DFT results

Zr2HfN3 in P-3m1
functional: PET-OMAD-S (machine-learned potential)
bulk elastic modulus: 251 GPa

In2O3 in C2/m
functional: GLLB-SC
calculated E_gap: 2.7 eV
expt.: In2O3 (bixbyite, Ia-3): band gap = 2.7 eV (indirect, from optical absorption, approximate)

Ba5Bi3 in P63/mcm, +2% uniaxial strain along [1-100], other dimensions held
functional: PET-OMat-S (machine-learned potential)
strain energy per atom: 2.774 meV per atom
stress along the uniaxial loading direction (positive for tension): 0.932 GPa

MoWS2Se2, 2D slab, under an in-plane biaxial strain of +3.2%
functional: HSE06
calculated E_gap: 1.5 eV

Ge2Bi2SeTe4 in Cm, +3% biaxial strain in (001), no Poisson relaxation
functional: r2SCAN
m_h* (harmonic average over directions): 0.178 m₀

ErHo7FeCd3 in P63mc
functional: PBE
average volume per atom: 26 Å3/atom

Pt2LaB in P6222
functional: PBEsol
average DOS within approximately ±0.4 eV of the Fermi level: 0.328 states/eV per atom

LaBiAl2O6 in P4/mmm
functional: PBEsol
remark: doubtful: it includes the strain energy of another functional's geometry
formation enthalpy: -2.8 eV atom⁻¹

ScKF4 in I-4m2
functional: SCAN
formation enthalpy: -3.7 eV atom⁻¹

Cr2La2GeO9 in C2/m
functional: PBE+U
unit-cell edge length a: 17.18 Å
b: 5.853 Å
c-axis lattice parameter: 7.608 Å
lattice angle β of the conventional cell: 111.3 deg

NiLaC2 in Amm2
functional: PBEsol
average DOS within approximately ±0.2 eV of the Fermi level: 0.516 states/eV per atom
average band velocity magnitude at E_F: 2.917 10⁵ m/s
intraband plasma frequency ω_p (isotropic average): 3.184 eV
ρ × λ (directional average): 15.55 10⁻¹⁶ Ω m²

TiO2 in P3221, +0.8% biaxial strain in the (0001) plane
functional: PET-OMAD-S (machine-learned potential)
average volume per atom: 20 Å3/atom
expt.: unstrained TiO2 (P42/mnm): volume = 10.39 Å³/atom (300 K, diffraction)

GeSi3O8 in C2, -3% uniaxial strain along [001], other dimensions held
functional: PBEsol
calculated E_gap: 4.7 eV

SbAl2BN4 in Cm, pressurized to 5 GPa
functional: PBEsol
unit-cell edge length a: 11.23 Å
b: 2.936 Å
c-axis lattice parameter: 5.372 Å
ρ_calc: 4.936 g/cm^3
average nearest-neighbour interatomic distance: 1.765 Å
average distance from the Al site to its 4 nearest neighbors: 1.944 Å

Al3Hf4C6 in P63/mmc
functional: PBEsol
ρ_calc: 9.384 g/cm^3
average nearest-neighbour interatomic distance: 2.142 Å
unit-cell edge length a: 3.300 Å
c-axis lattice parameter: 32.53 Å
average distance from the Hf site to its 6 nearest neighbors: 2.337 Å

PbPd2Mn9 in Imm2
functional: PBE
maximum local spin moment: 3.430 Bohr magnetons

GaInAsSb in R3m, uniaxial [0001] strain of +1%
functional: PET-OMat-S (machine-learned potential)
average volume per atom: 30 Å3/atom

Cu3Se2 in P4mm
functional: PET-OMAD-S (machine-learned potential)
wavenumber of the lowest-lying optical phonon at the Brillouin zone centre (negative if imaginary): 70.21 cm⁻¹

MoW2N3 in P-6m2
functional: PBEsol
bulk elastic modulus: 388 GPa

SnGeO2, sheet
functional: LDA
calculated minimum vertical band gap: 2.143 eV

HfGe2Si3N8 in Pm, -0.8% biaxial strain in the (100) plane
functional: PBEsol
calculated minimum vertical band gap: 2.601 eV

MnTe in P63/mmc
functional: revTPSS
magnetization M: 1.1 Bohr magnetons per atom

Cs6OBr4 in R-3c, +0.8% equibiaxial strain in (0001)
functional: PBE
unit-cell edge length a: 14.12 Å
c-axis lattice parameter: 17.55 Å
ρ_calc: 3.727 g/cm^3
average nearest-neighbour interatomic distance: 3.199 Å
distance from cesium to the closest atom in its first coordination shell: 2.908 Å
first-shell Cs bond distance (max.): 2.908 Å

Cr2MnO4 in I41/amd
functional: r2SCAN
magnetization M: 0.0 Bohr magnetons per atom
expt.: Cr2MnO4 (spinel, Fd-3m): saturation moment per atom = 0.166 μB (0 K)